Computed values

- WTe2 (R3m, rhombohedral): rVV10 volume 26.8 Å³ per atom
- PdZr2 (Fmmm, orthorhombic): r2SCAN volume 20.0 Å³ per atom [experimental value: PdZr2 (I4/mmm): volume 19.87 Å³/atom (diffraction)]